Computed values

| formula | symmetry | case | method | remark | result | measured |
|---|---|---|---|---|---|---|
| MnFeCo$_{6}$ | P4/mmm | biaxial ε$_{∥}$ = -1.2%, (100) plane | GGA-PBEsol | - | density of states N(E) averaged over approximately E$_{F}$ ± 0.2 eV 1.508 states/eV per atom; largest local magnetic moment (spin contribution) 2.298 μ_B; average in-plane normal stress (+ tensile, − compressive) -2.778 GPa | - |
| thallium cadmium triiodide | Cmcm | - | GGA-PBE | doubtful | direction-averaged hole mass m$_{h}$ (harmonic mean) 0.953 mₑ | - |
| YF3 | Fm-3m | on the lattice of BiF3 | HSE06@PBE | - | calculated energy gap 7.9 eV | - |
| HfPtSe$_{4}$ | C2/m | biaxial ε$_{∥}$ = -1%, (100) plane | rev-vdW-DF2 | - | average volume per atom 23 Å³/atom | - |
| Cu2AuAg | Pmm2 | +1% biaxial strain in the (001) plane | rSCAN | doubtful | density of states N(E) averaged over approximately E$_{F}$ ± 0.2 eV 0.272 states/eV per atom | - |
| TaNiGa$_{2}$ | I4/mmm | - | SCAN | - | average volume per atom 14 Å³/atom | - |
| Ta2Nb2VN5 | C2/m | - | GGA-PBE | - | average volume per atom 11 Å³/atom | - |
| AlBN$_{2}$ | P3m1 | biaxial ε$_{∥}$ = -2%, (0001) plane | PET-OMAD-S (machine-learned potential) | - | average volume per atom 8 Å³/atom | - |
| CdSeMoO6 | - | sheet, +1% biaxial strain in its plane | DFT-LDA | - | IP 8.7 eV | - |
| GeSi$_{11}$ | Cm | biaxially strained by +3.6% in the (001) plane, cell otherwise fixed | GGA-PBE | - | average distance from each atom to its closest neighbor 2.414 Å; shortest Ge nearest-neighbour distance 2.461 Å; d$_{max}$ from Ge to its first coordination shell 2.500 Å | - |
| HfNi$_{12}$Ga$_{3}$ | P4/mmm | - | DFT-LDA | - | calculated energy gap 0.0 eV | - |
| AuBiCl$_{4}$ | Cmmm | - | SevenNet-0 (machine-learned potential) | doubtful: it includes the strain energy of another functional's geometry | heat of formation -0.7 eV/atom | - |
| AuGaCl$_{4}$ | C2/m | - | PBE+D3(BJ) | - | average volume per atom 23 Å³/atom | - |
| Sn$_{5}$Si$_{9}$ | Imm2 | - | GGA-PBEsol | - | density of states N(E) averaged over approximately E$_{F}$ ± 0.4 eV 0.134 states/eV per atom | - |
| NiCuAl2 | P4/mmm | +2% biaxial strain in the (001) plane, other dimensions held | MACE-MPA-0 (machine-learned potential) | without LO-TO splitting | highest phonon wavenumber at q = 0 (without LO–TO splitting) 302 cm^-1 | - |
| RuPtMn$_{2}$ | F$\bar{4}$3m | fixed FePtMn$_{2}$ cell | AM05 | doubtful | magnetization M 1.1 μB/atom | - |
| HfZr$_{3}$O$_{8}$ | Pmm2 | biaxial ε$_{∥}$ = -2%, (100) plane | PET-OMat-S (machine-learned potential) | - | strain energy per atom 8.134 meV per atom; average in-plane normal stress (+ tensile, − compressive) -5.888 GPa | - |
| PdPtNi$_{6}$ | P4/mmm | [001]–[110] shear strain: +2.25% | EAM (force field) | - | strain energy per atom 1.834 meV per atom; shear component of the stress tensor 2.227 GPa | - |
| In$_{2}$GaAlO$_{6}$ | Cm | uniaxial strain ε = +1.5% along [010] | DFT-LDA | - | conduction-band effective mass 0.23 mₑ | - |
| rocksalt silver chloride | - | relaxed from the rocksalt structure | GFN1-xTB (tight binding) | - | average volume per atom 22 Å³/atom | volume = 21.33 Å³/atom (diffraction) |
| CdScInO$_{4}$ | R3m | uniaxial strain ε = -1.5% along [0001] | RPBE | - | conduction-band effective mass 0.25 mₑ | - |
| Sc3BN4 | Pm | at 9 GPa | GGA-PBEsol | - | a-axis length 4.507 Å; lattice parameter b 3.446 Å; length of lattice vector c 11.52 Å; D$_{calc}$ 3.743 g/cm^3; average distance from each atom to its closest neighbor 1.819 Å; shortest B nearest-neighbour distance 1.428 Å | - |
| InGaNSb | Pmm2 | - | PET-OMat-S (machine-learned potential) | - | incompressibility 60 GPa | - |
| SnSiO$_{4}$ | P2$_{1}$ | - | MACE-MPA-0 (machine-learned potential) | - | average volume per atom 18 Å³/atom | - |
| DyZnPO | R$\bar{3}$m | - | GGA-PBE | - | magnetization M 1.2 μB/atom | - |
| BiScSe2Te | - | sheet | HSE | - | calculated E$_{g}$^dir 1.772 eV | - |
| Mg3ZnO4 | Pm-3m | +2.4% uniaxial strain along [111] | rigid-ion Morse (force field) | - | average volume per atom 10 Å³/atom | - |
| Ga3P2As | P3m1 | -0.8% biaxial strain in the (0001) plane | GGA-PBEsol | - | direction-averaged hole mass m$_{h}$ (harmonic mean) 0.171 mₑ; strain energy per atom 1.670 meV per atom; average in-plane normal stress (+ tensile, − compressive) -1.498 GPa | - |
| YCrTeO$_{6}$ | P$\bar{3}$1c | - | r²SCAN | - | largest local magnetic moment (spin contribution) 2.850 μ_B | - |
| HfCoVSi2 | I-4m2 | on the lattice of HfCoNiSi2 | GGA-PBEsol | - | magnetization M 0.3 μB/atom | - |
| Ni$_{5}$Pd$_{3}$ | I4/mmm | biaxial ε$_{∥}$ = -1%, (001) plane | MACE-MPA-0 (machine-learned potential) | - | average volume per atom 13 Å³/atom | - |
| Hf$_{5}$C$_{5}$O$_{2}$ | C2/m | - | GGA-PBEsol | - | D$_{calc}$ 11.55 g/cm^3; average distance from each atom to its closest neighbor 1.924 Å; a-axis length 10.84 Å; lattice parameter b 3.251 Å; length of lattice vector c 8.798 Å; lattice parameter β (conventional cell) 114.1 degrees | - |